formula; symmetry; expt.; functional; result
RbMo3O8; #164; -; DFT-HSE06; "theoretical direct gap E_g^dir 2.26 eV; crystal density 3.71 g/cm3"
Cs3IO4; #44; -; DFT-HSE06; theoretical direct gap E_g^dir 3.48 eV
Na2MgGaF6; #148; -; r²SCAN+U; theoretical direct gap E_g^dir 0.88 eV
KCo2O4; #11; -; r²SCAN+U; theoretical direct gap E_g^dir 1.41 eV
LuO(OH); #62; -; r²SCANh; "theoretical direct gap E_g^dir 5.33 eV; crystal density 8.38 g/cm3"
LiCu2PS4; #7; -; DFT-HSE06; theoretical direct gap E_g^dir 2.83 eV
Cs3LiCd2Sn2; C2/m; -; DFT-HSE06; theoretical direct gap E_g^dir 0.54 eV
tetragonal beta-Bi2O3; -; band gap 2.58 eV (β, tetragonal); DFT-HSE06; theoretical direct gap E_g^dir 2.68 eV
FeSBr; Pca21; -; r²SCAN+rVV10; theoretical direct gap E_g^dir 0.91 eV
LiTcN2; #194; -; DFT-HSE06; theoretical direct gap E_g^dir 2.64 eV
Cs2PdI2Br4; #139; -; HSEsol; "theoretical direct gap E_g^dir 1.04 eV; theoretical band gap in the presence of spin-orbit coupling 0.71 eV; crystal density 4.93 g/cm3; energy relative to the most stable decomposition products 29 meV/atom"
double perovskite Ba2MnWO6; -; -; DFT-PBE; theoretical direct gap E_g^dir 1.09 eV
SiF4; I-43m; -; DFT-HSE06; theoretical direct gap E_g^dir 10.73 eV
beta-MnO2; P42/mnm; band gap 0.26 eV (β); r²SCAN+rVV10; theoretical direct gap E_g^dir 1.07 eV
Sb2O3; Pccn; optical gap 3.3 eV (orthorhombic), band gap 3.32 eV (powder, UV-Vis diffuse reflectance); DFT-HSE06; "theoretical direct gap E_g^dir 2.91 eV; theoretical band gap in the presence of spin-orbit coupling 2.90 eV"
CsPbI3; #11; -; DFT-HSE06; theoretical direct gap E_g^dir 2.88 eV